Computed values

DFT-PBEsol gives Ni2Cu2N [P4/mmm] (+1.6% uniaxial strain along [110]) (remark: doubtful) a DOS near EF (about ±0.2 eV) of 0.668 states/eV per atom and an electron spin polarization in an energy window around EF of -33.66 %.
PET-OMat-S (machine-learned potential) gives monoclinic InGa2N3 [Cm] (+3% biaxial strain in the (001) plane) an atomic volume of 13.7 A^3/atom.
DFT-PBEsol predicts that orthorhombic Pt3Ta2Se8 [Pbam] (-2% biaxial strain in the (001) plane) has a maximum first-shell Pt–neighbour separation r_max of 2.880 Å and a lattice strain Δd/d0 of the (001) planes of 0.526 %.
DFT-r2SCAN predicts that monoclinic Co5Pd [Cm] (spins ferromagnetic) has a DOS near EF (about ±0.2 eV) of 0.766 states/eV per atom, an electron spin polarization in an energy window around EF of -68.09 % and a largest local magnetic moment (spin contribution) of 1.998 μ_B.
MACE-MPA-0 (machine-learned potential) predicts that monoclinic CoPtNi6Si4 [Pm] (+1.6% uniaxial strain along [010], other dimensions held) has an energy difference ΔE with respect to the unstrained lattice of 2.864 meV per atom and a tension-positive uniaxial stress of 4.935 GPa.
DFT-PBEsol predicts that BaFe2S3 [Cmcm] has an a-axis lattice constant of 8.590 Å, a b lattice parameter of 10.38 Å, a length of lattice vector c of 5.107 Å, a crystallographic density Dx of 5.037 g/cm³, a mean distance to the closest neighbouring atom of 2.312 Å and a min. Ba–1NN distance of 3.193 Å. When BaFe2S3 (Cmcm) is measured, a = 8.784, b = 11.219, c = 5.286 Å (diffraction, on the paper's own axes).
DFT-PBEsol predicts that tetragonal Fe2Ni [I4/mmm] (at 3 GPa) has a DOS near EF (about ±0.2 eV) of 0.798 states/eV per atom, a mean Fermi velocity ⟨vF⟩ of 3.543 10⁵ m/s, an electron spin polarization in an energy window around EF of -4.59 % and a largest local magnetic moment (spin contribution) of 2.337 μ_B.
PET-OMat-S (machine-learned potential) predicts that Co3NiAl4 [R3] has a single-crystal elastic constant C44 of 75.17 GPa.
DFT-PBE gives tetragonal RuRe4 [I4/mmm] (at 3 GPa) an a-axis lattice constant of 2.743 Å, a length of lattice vector c of 19.44 Å, a crystallographic density Dx of 19.21 g/cm³ and a mean distance to the closest neighbouring atom of 2.727 Å.
Stillinger-Weber (force field) predicts that HgCdSTe [P-4m2] (remark: without LO-TO splitting) has a highest phonon wavenumber at q = 0 (without LO–TO splitting) of 349 cm-1.
HSEsol gives a sheet of SnPtTe4 (remark: doubtful: the gap is so narrow that the bands may be crossed or inverted) a theoretical direct gap Eg,dir of 0.802 eV.
MACE-MPA-0+D3(BJ) (machine-learned potential) predicts that monoclinic MgCdZnO3 [P21] (+1.5% biaxial strain in the (001) plane) has an energy difference ΔE with respect to the unstrained lattice of 2.270 meV per atom and a ⟨σ∥⟩ (tension positive) of 1.700 GPa.